DFT results

We ran r2SCAN+U shifted to the HSE06 gap on Ba3NiO9RuSb (P-3m1) and found that its refractive index extrapolated to infinite wavelength is 2.14, its optical dielectric constant is 4.59, its real part of the complex refractive index at 589 nm is 2.24, its Δn(λ → ∞) is 0.032, its birefringence (λ = 589 nm) is 0.049 and its direct optical absorption onset E_onset at 1 μm⁻¹ is 2.85 eV.
When Ga2LaO6Y (Pmc2_1) is calculated with r2SCAN shifted to the HSE06 gap, the refractive index extrapolated to infinite wavelength is 2.02, the optical dielectric constant is 4.07, the real part of the complex refractive index at 589 nm is 2.05, the Δn(λ → ∞) is 0.019, the birefringence (λ = 589 nm) is 0.020 and the Abbe number Vd is 46.
When AmAtF (P4/nmm) is calculated with r2SCAN+rVV10 shifted to the HSE06 gap, the refractive index extrapolated to infinite wavelength is 2.22, the optical dielectric constant is 4.95, the real part of the complex refractive index at 589 nm is 2.39, the Δn(λ → ∞) is 0.109, the birefringence (λ = 589 nm) is 0.134 and the direct optical absorption onset E_onset at 1 μm⁻¹ is 2.58 eV.
When LaO3Sc (R-3c) is calculated with r2SCAN shifted to the HSE06 gap, the refractive index extrapolated to infinite wavelength is 2.06, the optical dielectric constant is 4.25, the real part of the complex refractive index at 589 nm is 2.10, the Δn(λ → ∞) is 0.083, the birefringence (λ = 589 nm) is 0.087 and the Abbe number Vd is 40. Experimentally, LaO3Sc (Pnma) has a refractive index of 2.11 (film, ellipsometry at 400 nm).